compound; space group; theory; computed band gap [eV]; experiment
AgScBr4; Cmmm; HSEsol; 2.58; -
triclinic VP2O7; P-1, No. 2; HSE06; 2.59; -
BiGaO3; R-3; HSE06+D3; 4.19; -
orthorhombic ordered Mg0.5Zn0.5S; Pna2_1, No. 33; HSE06; 3.97; -
rhombohedral Lu3YO6; R-3, No. 148; PBE0; 6.18; -
Th3Rh3Sb4; I-43d; HSE06; 0.00; -
tetragonal ordered KGa0.5Al0.5Te2; I-42m, No. 121; G0W0 with spin-orbit coupling; 2.29; -
hexagonal boron arsenide (BAs); P-6m2, No. 187; HSE06; 1.08; BAs (zincblende, F-43m): band gap 1.83 eV (single crystal, UV-Vis transmission)
rhombohedral K3CuTe2; R-3c, No. 167; HSE06; 2.81; -
monoclinic P28S5; Pc, No. 7; HSE06; 1.25; -
Rb4Sr2ZrNbO7N; Pc; DD-RSH-CAM with spin-orbit coupling; 5.95; -
CuReO4; P-1; r²SCAN+U+rVV10; 1.68; -